compound; space group; system; method; remark; cell volume per atom [Å^3/atom]; experiment
KNbSe3; No. 160; pressurized to 4.5 GPa; PET-MAD-S 1.6 (machine-learned potential); -; 25.4; -
CaSrTi2O6; Amm2; -2% biaxial strain in the (001) plane; DFT-PBEsol; -; 11.4; -
Zr2WTiSi4; No. 6; -; DFT-r2SCAN; -; 15.9; -
Ta2NbCN2; Pm; +1.5% uniaxial strain along [010]; MACE-MPA-0 (machine-learned potential); -; 11.7; -
arsenopyrite (FeAsS); -; biaxial ε∥ = -1.5%, (100) plane; DFT (LDA); doubtful; 13.4; unstrained FeAsS (P21/c): volume = 14.62 Å³/atom (diffraction)
Ag; Fm-3m; at 6 GPa; DFT-r2SCAN; -; 16.5; Ag (Fm-3m) at ambient pressure: volume = 17.05 Å³/atom (293 K, diffraction)
RuCo3Si8; No. 166; pressurized to 6 GPa; SevenNet-0 (machine-learned potential); -; 13.0; -
Hf2ZrTiO8; No. 38; -; DFT (LDA); -; 10.3; -
Pb2SnTiO6; Fm-3m; -; DFT-PBE; -; 13.2; -
Mn4InAlB4; No. 65; -; PET-OMat-S (machine-learned potential); -; 9.8; -
Sc2Al3B3N8; No. 6; -; DFT-r2SCAN; -; 9.5; -
Si3GeAs4SeO; No. 1; -; DFT-PBE; -; 24.6; -